rhombohedral Li3Ga2 (space group R-3m, rhombohedral) was studied in PBEsol, where its formation energy equals -0.34 eV per atom.

Within PBEsol, tetragonal RuCoNiAl3 (space group P4mm, tetragonal) (on the lattice of RuIrNiAl3) is found to have a mean distance to the nearest neighbour of 2.536 Å and a mean distance from the Co site to its 14 nearest neighbours of 2.708 Å.

Within PET-OMat-S (machine-learned potential), tetragonal Mg2HgSSe2 (space group I-4m2, tetragonal) is found to have a lowest optical phonon at the zone centre (negative if imaginary) of 35.25 cm⁻¹.

trigonal BeZnS2 (space group P3m1, trigonal) was studied in PBEsol, where its mean electron effective mass equals 0.46 electron masses.

Within PBE, copper (at 6 GPa) is found to have a volume of 11.6 Å³ per atom. In experiments on Cu (Fm-3m) at ambient pressure, the volume is 11.81 Å³/atom (diffraction).

TlGaPAs (space group R3m) was studied in r2SCAN+rVV10 (remark: doubtful: it includes the strain energy of another functional's geometry), where its formation energy equals -0.13 eV per atom.

Within MACE-MPA-0 (machine-learned potential), Cs2TeI6 (space group Fm-3m) (at 1.5 GPa) is found to have a volume of 43.8 Å³ per atom.

Within PBE, tetragonal ScCu2 (space group I4/mmm, tetragonal) is found to have a density of states within about 0.2 eV of the Fermi level of 0.387 states/eV per atom and a mean Fermi velocity of 5.026 10⁵ m/s.

Within PBEsol, fluorite-type cobalt disilicide (space group Fm-3m, cubic) (+2% uniaxial strain along [110]) (remark: without LO-TO splitting) is found to have a highest zone-center phonon frequency of 350 cm⁻¹.

GaBP2 (space group R3m) was studied in LDA (remark: doubtful: the gap is so narrow that the bands may be inverted), where its hole mass (harmonic mean over directions) equals 0.254 m_e.

trigonal ZrSiC2 (space group P3m1, trigonal) was studied in PBE (remark: doubtful), where its mean electron effective mass equals 0.24 electron masses.

antifluorite sodium selenide (+1% biaxial strain in the (111) plane) was studied in PBEsol (remark: without LO-TO splitting), where its highest zone-center phonon frequency equals 175 cm⁻¹.

Within GFN1-xTB (tight binding), gallium(III) arsenide (-2.4% uniaxial strain along [110]) is found to have an energy relative to the unstrained cell of 3.513 meV/atom and a uniaxial stress, positive in tension of -2.013 GPa.

rock-salt SrSe (space group Fm-3m) (at 6 GPa) was studied in PBE+SOC, where its calculated smallest direct gap equals 2.347 eV. As measured, SrSe (NaCl structure, Fm-3m) at ambient pressure has a smallest direct gap of 4.47 eV (2 K, at X).

Within BLYP, cubic Ag3Sn (space group Pm-3m, cubic) is found to have a volume of 21.3 Å³ per atom. In experiments on Ag3Sn (Pmmn), the volume is 18.49 Å³/atom (diffraction).

rhombohedral InGaN2 (space group R-3m, rhombohedral) (-2% biaxial strain in the (0001) plane) was studied in PBEsol on HSE06 bands + SOC (remark: doubtful), where its hole mobility at 300 K (normal to the strained plane) equals 38.73 cm²/(V s).